Computed values

vacancy-ordered double perovskite Rb2SnBr6 (+2.25% biaxial strain in the (001) plane) was studied in GGA-PBEsol, where its cell volume per atom equals 34.0 Å^3/atom. Within r²SCAN, rhombohedral KHSe (space group No. 160) is found to have a single-crystal elastic constant C13 of 9.25 GPa, a single-crystal elastic constant C33 of 18.08 GPa, a single-crystal elastic constant C44 of 10.43 GPa, a Hill-averaged Poisson ratio of 0.316, a polycrystalline P-wave velocity of 2.946 km/s and a transverse acoustic velocity v_T in polycrystalline form of 1.528 km/s. Within r²SCAN, rhombohedral SbAsN6 (space group No. 146) (+1% uniaxial strain along [11-20]) is found to have an average transverse strain of -0.314 %. Within GGA-PBEsol, cubic NbW (space group No. 227) (remark: without LO-TO splitting) is found to have an ω_max(Γ) of 255 cm-1. Within r²SCAN, LiNbO3-type MgTiO3 (space group R3c) (-1% uniaxial strain along [11-20]) is found to have a cell volume per atom of 10.1 Å^3/atom. Experimentally, unstrained MgTiO3 (R-3) has a volume of 10.26 Å³/atom (diffraction). Within HSE12, layered hexagonal MgMoN2 (+3% biaxial strain in the (0001) plane, other dimensions held) is found to have a calculated energy gap of 0.89 eV. triclinic P4SeS (space group No. 2) was studied in vdW-DF3-opt2, where its cell volume per atom equals 20.3 Å^3/atom. hexagonal Ta3Nb2CN4 (space group No. 187) was studied in GGA-PBEsol, where its calculated energy gap equals 0.00 eV. Within rVV10, monoclinic NbPt2S3Se3 (space group No. 8) is found to have a cell volume per atom of 21.6 Å^3/atom. monoclinic Fr2Tl2I3Br (space group No. 6) (-2% uniaxial strain along [001]) was studied in HSE, where its unit cell dimension a equals 9.169 Å, its lattice parameter b equals 5.268 Å, its c-axis lattice parameter equals 8.956 Å, its mass density equals 5.354 g/cm3, its mean nearest-neighbour (NN) spacing equals 3.577 Å and its distance from thallium to the closest atom in its first coordination shell equals 3.476 Å. tetragonal Ga4GeAs2Se (space group No. 121) was studied in GGA-PBEsol, where its lowest zone-center optical phonon frequency (negative if imaginary) equals 67.52 cm-1. rhombohedral Cd2Al3InO8 (space group No. 166) was studied in r²SCAN, where its relative permittivity ε_r (electronic contribution, averaged over directions) equals 3.751, its zero-frequency electronic refractive index (directional average) equals 1.937 and its n_e − n_o equals 0.117. Hf2PtH2 (space group I4/mmm) was studied in OFR2, where its cell volume per atom equals 12.3 Å^3/atom. HfZrO4 (space group Pmn21) was studied in MACE-MPA-0 (machine-learned potential), where its formation enthalpy equals -3.52 eV/atom. Within GGA-PBEsol, trigonal ScAgSe2 (space group No. 156) is found to have a bulk modulus K of 68 GPa. trigonal CaMg5P4 (space group No. 164) was studied in PET-OMat-S (machine-learned potential), where its formation enthalpy equals -0.81 eV/atom.